barium platinum silicide (Ba$_2$PtSi) [R3m] | SevenNet-0 (machine-learned potential) | V/N 37.0 A^3/atom
Al$_2$Ge$_2$O$_7$ [C2/c] | SevenNet-l3i5 (machine-learned potential) | V/N 11.9 A^3/atom; vs measured: volume 11.39 Å³/atom (diffraction)
intermetallic Ta$_2$AgPd$_3$Cu$_2$ [I4/mmm] | PBEsol | V/N 14.6 A^3/atom
Sc$_2$S$_3$ (scandium(III) sulfide) [R$\bar{3}$c] | PBEsol | V/N 20.6 A^3/atom
CsRbMgFeH6 [P3m1] | AM05 | V/N 15.8 A^3/atom
NbSiSb [P4/nmm] | PET-MAD-S 1.6 (machine-learned potential) | V/N 18.3 A^3/atom
Pt$_2$SeS [P4$_2$] | GFN1-xTB (tight binding) | V/N 18.8 A^3/atom
LiTiSi$_2$O$_6$ pyroxene | HSE06 | V/N 10.7 A^3/atom
Sc2Ni2Si [C2/c] | PBEsol | V/N 14.9 A^3/atom
indium gallium antimonide (InGaSb$_2$) [P3m1] | LDA | V/N 30.9 A^3/atom
intermetallic HfRhCuAl [F$\bar{4}$3m] | MACE-MPA-0 (machine-learned potential) | V/N 15.4 A^3/atom
In$_3$As$_2$Sb [Cmc2$_1$] | SevenNet-0+D3(BJ) (machine-learned potential) | V/N 30.5 A^3/atom
YTeO [Cmce] | PBEsol | V/N 20.2 A^3/atom
Bi$_2$InO$_4$F [C2/m] | r2SCAN | V/N 14.1 A^3/atom
intermetallic Rh$_5$PtNi$_2$ [Cm] | r2SCAN | V/N 13.4 A^3/atom
V3Cr2Ru [P4/mmm] | r2SCAN+rVV10 | V/N 12.4 A^3/atom
Hf$_2$N$_2$O [I4/mmm] | PBEsol (remark: doubtful: it relaxed to a cell whose proportions differ from the given one's by over 8%) | V/N 17.1 A^3/atom
HfZr2S3Se3 [Cm] | HSE06+D3 | V/N 24.6 A^3/atom
intermetallic HfZr$_7$Pt$_2$Cu$_2$ [Cm] | PBEsol | V/N 19.0 A^3/atom
intermetallic SrRhBi [P2$_1$/m] | PBEsol | V/N 28.9 A^3/atom
Mo$_2$S$_3$Se [Pmc2$_1$] | r2SCAN+D3(BJ) | V/N 18.6 A^3/atom
Al$_2$B$_4$As$_3$PSb$_2$ [Cm] | PBEsol | V/N 17.7 A^3/atom
barium nickel oxide (Ba$_3$Ni$_2$O$_6$) [I4/mmm] | MACE-MPA-0 (machine-learned potential) | V/N 15.9 A^3/atom
intermetallic RuPt$_4$Pd [P4/mmm] | r2SCAN | V/N 14.9 A^3/atom